Simulation summary

Compound  Space group  Case  Method  Remark  Result  experimental value
monoclinic Ag5Au2  #12  +1% biaxial strain in the (100) plane  r2SCAN meta-GGA  -  lattice constant a 4.986 Å; lattice constant b 2.943 Å; lattice constant c 16.80 Å; density 12.66 g/cm³; mean distance to the nearest neighbour 2.895 Å; shortest distance from Au to its first shell of neighbours 2.895 Å  -
Z phase (NbCrN)  -  -  r2SCAN meta-GGA  -  lattice constant a 3.007 Å; lattice constant c 7.365 Å; density 7.922 g/cm³; mean distance to the nearest neighbour 2.076 Å  a = 3.037, c = 7.391 Å (Z-phase)
tetragonal Ta6WMo  #139  -  r2SCAN meta-GGA  -  lattice constant a 4.605 Å; lattice constant c 13.15 Å; density 16.26 g/cm³; mean distance to the nearest neighbour 2.808 Å; shortest distance from Mo to its first shell of neighbours 2.792 Å; longest distance from Mo to its first shell of neighbours 2.792 Å  -
Cr5B3  I4/mcm  at 6 GPa  r2SCAN meta-GGA  -  lattice constant a 5.377 Å; lattice constant c 9.799 Å; density 6.855 g/cm³; mean distance to the nearest neighbour 2.065 Å; shortest distance from Cr to its first shell of neighbours 2.133 Å; longest distance from Cr to its first shell of neighbours 2.239 Å  Cr5B3 (Cr5B3 type, I4/mcm) at ambient pressure: a = 5.46 Å
tetragonal XeF2  #139  -0.75% uniaxial strain along [001]  HSE06+D3  -  lattice constant a 4.399 Å; lattice constant c 7.097 Å; density 4.094 g/cm³; mean distance to the nearest neighbour 1.995 Å; shortest distance from F to its first shell of neighbours 1.995 Å; longest distance from F to its first shell of neighbours 1.995 Å  unstrained XeF2 (tetragonal, I4/mmm): a = 4.315, c = 6.99 Å (single crystal, X-ray and neutron diffraction), density = 4.32 g/cm³ (calculated from crystal structure)
hexagonal ZrRuSi  #189  -  r2SCAN meta-GGA  -  lattice constant a 6.681 Å; lattice constant c 3.697 Å; density 7.683 g/cm³; mean distance to the nearest neighbour 2.579 Å; shortest distance from Zr to its first shell of neighbours 2.731 Å; longest distance from Zr to its first shell of neighbours 3.038 Å  a = 6.684, c = 3.672 Å (diffraction)
1T-PdSe2  P-3m1  +1% uniaxial strain along [1-100]  r2SCAN meta-GGA  -  lattice constant a 3.784 Å; lattice constant c 5.002 Å; density 7.124 g/cm³; mean distance to the nearest neighbour 2.528 Å; shortest distance from Se to its first shell of neighbours 2.528 Å; longest distance from Se to its first shell of neighbours 2.536 Å  unstrained PdSe2 (distorted pyrite-type orthorhombic, Pbca): density = 6.77 g/cm³
tetragonal Ba2TlNbO6  #87  -  HSE06 hybrid DFT  -  lattice constant a 5.917 Å; lattice constant c 8.441 Å; density 7.507 g/cm³; mean distance to the nearest neighbour 2.169 Å  -
rhombohedral CH6F6N3As  #166  at 1.5 GPa  r²SCAN+D3(BJ)  -  lattice constant a 8.212 Å; lattice constant c 15.36 Å; density 2.766 g/cm³; change in volume -6.586 %  -
monoclinic Ba2Ag2S2Se  #12  -  r2SCAN meta-GGA  -  lattice constant a 14.88 Å; lattice constant b 4.458 Å; lattice constant c 6.310 Å; density 5.268 g/cm³; mean distance to the nearest neighbour 2.730 Å; β of the conventional cell 107.5 °  -
monoclinic AgZnGaSe3  #8  +1.5% uniaxial strain along [010]  HSE06 hybrid DFT  -  lattice constant a 13.60 Å; lattice constant b 4.088 Å; lattice constant c 5.900 Å; density 5.390 g/cm³; mean distance to the nearest neighbour 2.454 Å; shortest distance from Se to its first shell of neighbours 2.364 Å  -
Ga5N4Sb  R3m  -  r²SCAN+rVV10  -  lattice constant a 3.170 Å; lattice constant c 49.83 Å; density 6.048 g/cm³; mean distance to the nearest neighbour 2.024 Å; shortest distance from Sb to its first shell of neighbours 2.698 Å; longest distance from Sb to its first shell of neighbours 2.698 Å  -
monoclinic Zr2CoGe  #11  -  r2SCAN meta-GGA  -  lattice constant a 5.424 Å; lattice constant b 3.751 Å; lattice constant c 7.482 Å; density 7.341 g/cm³; mean distance to the nearest neighbour 2.552 Å; β of the conventional cell 111.1 °  -
trigonal Ta2ReS4Se2  #156  -  rVV10  -  lattice constant a 3.379 Å; lattice constant c 18.89 Å; density 7.417 g/cm³; mean distance to the nearest neighbour 2.516 Å  -
monoclinic Pd3Si4  #12  +3% biaxial strain in the (100) plane  r2SCAN meta-GGA  -  lattice constant a 11.59 Å; lattice constant b 3.781 Å; lattice constant c 5.205 Å; density 6.320 g/cm³; mean distance to the nearest neighbour 2.445 Å; shortest distance from Pd to its first shell of neighbours 2.443 Å  -
trigonal ScInPbCl6  #149  -  HSE06 hybrid DFT  -  lattice constant a 7.128 Å; lattice constant c 6.763 Å; density 3.235 g/cm³; mean distance to the nearest neighbour 2.632 Å  -
monoclinic HfCrNb2C4  #12  spins ferromagnetic  GGA-PBEsol  -  lattice constant a 10.27 Å; lattice constant b 3.144 Å; lattice constant c 5.398 Å; density 8.973 g/cm³; mean distance to the nearest neighbour 2.167 Å; β of the conventional cell 99.66 °  -
trigonal Li2ThBi2  #164  at 3 GPa  HSE06 hybrid DFT  -  lattice constant a 4.538 Å; lattice constant c 7.398 Å; density 8.354 g/cm³; mean distance to the nearest neighbour 2.861 Å; shortest distance from Li to its first shell of neighbours 2.776 Å; longest distance from Li to its first shell of neighbours 3.230 Å  -
tetragonal Ti4Fe  #87  -  r2SCAN meta-GGA  -  lattice constant a 7.150 Å; lattice constant c 3.001 Å; density 5.355 g/cm³; mean distance to the nearest neighbour 2.551 Å  -
rhombohedral Ba3ZnSe4  #167  -  r2SCAN meta-GGA  -  lattice constant a 9.596 Å; lattice constant c 19.72 Å; density 5.026 g/cm³; mean distance to the nearest neighbour 2.858 Å; shortest distance from Ba to its first shell of neighbours 3.358 Å; longest distance from Ba to its first shell of neighbours 3.392 Å  -
In3Ga2P4As  I-4m2  at 6 GPa  HSE06 hybrid DFT  -  lattice constant a 3.965 Å; lattice constant c 28.34 Å; density 5.088 g/cm³; mean distance to the nearest neighbour 2.407 Å; shortest distance from As to its first shell of neighbours 2.535 Å; longest distance from As to its first shell of neighbours 2.535 Å  -
orthorhombic FeBi3O7  #20  -  GGA-PBEsol  not the ground state  lattice constant a 7.665 Å; lattice constant b 10.48 Å; lattice constant c 7.373 Å; density 8.911 g/cm³; mean distance to the nearest neighbour 2.063 Å  -
51R-SiC  #160  +3.6% uniaxial strain along [0001]  r2SCAN meta-GGA  -  lattice constant a 3.071 Å; lattice constant c 133.0 Å; density 3.127 g/cm³; mean distance to the nearest neighbour 1.893 Å; shortest distance from Si to its first shell of neighbours 1.892 Å; longest distance from Si to its first shell of neighbours 1.950 Å  unstrained SiC (51R, R3m): a = 3.073, c = 128.18 Å, density = 3.218 g/cm³ (300 K)
trigonal HfTaSe4  #164  +1.5% biaxial strain in the (0001) plane  r²SCAN+D3(BJ)  -  lattice constant a 3.675 Å; lattice constant c 12.35 Å; density 7.766 g/cm³; mean distance to the nearest neighbour 2.638 Å; shortest distance from Se to its first shell of neighbours 2.627 Å; longest distance from Se to its first shell of neighbours 2.648 Å  -
trigonal CsMnBiCl6  #149  -  GGA-PBEsol  -  lattice constant a 6.826 Å; lattice constant c 7.564 Å; density 3.316 g/cm³; mean distance to the nearest neighbour 2.636 Å  -
orthorhombic PtSeO4  #63  -  HSE06 hybrid DFT  -  lattice constant a 6.511 Å; lattice constant b 6.905 Å; lattice constant c 6.362 Å; density 7.850 g/cm³; mean distance to the nearest neighbour 1.844 Å; shortest distance from O to its first shell of neighbours 1.682 Å  -
monoclinic Zr6MoWN12  #8  +1.5% uniaxial strain along [010]  r2SCAN meta-GGA  -  lattice constant a 10.88 Å; lattice constant b 8.718 Å; lattice constant c 5.307 Å; density 6.565 g/cm³; mean distance to the nearest neighbour 1.985 Å; shortest distance from Mo to its first shell of neighbours 1.834 Å  -
trigonal Hg2ZnSb2  #156  -1% biaxial strain in the (0001) plane  r2SCAN meta-GGA  -  lattice constant a 4.339 Å; lattice constant c 7.929 Å; density 9.119 g/cm³; mean distance to the nearest neighbour 2.860 Å; shortest distance from Sb to its first shell of neighbours 2.750 Å; longest distance from Sb to its first shell of neighbours 3.137 Å  -
triclinic H2GaCl5  #1  -  HSE06+D3  -  lattice constant a 5.347 Å; lattice constant b 6.684 Å; lattice constant c 6.769 Å; density 2.001 g/cm³; mean distance to the nearest neighbour 1.700 Å  -
orthorhombic Ag3PSe4  #31  +1.5% biaxial strain in the (001) plane  r2SCAN meta-GGA  -  lattice constant a 8.072 Å; lattice constant b 7.447 Å; lattice constant c 6.582 Å; density 5.628 g/cm³; mean distance to the nearest neighbour 2.382 Å; shortest distance from Se to its first shell of neighbours 2.223 Å  -
monoclinic Bi2InS4I  #12  -  GGA-PBEsol  -  lattice constant a 12.51 Å; lattice constant b 3.924 Å; lattice constant c 9.637 Å; density 6.175 g/cm³; mean distance to the nearest neighbour 2.718 Å; β of the conventional cell 116.4 °  -
tetragonal CS2  #136  at 4 GPa  HSE06+D3  -  lattice constant a 4.769 Å; lattice constant c 5.505 Å; density 2.019 g/cm³; mean distance to the nearest neighbour 1.535 Å; mean distance from the S site to its first shell of neighbours 1.535 Å  CS2 (Cmce) at ambient pressure: density = 1.554 g/cm³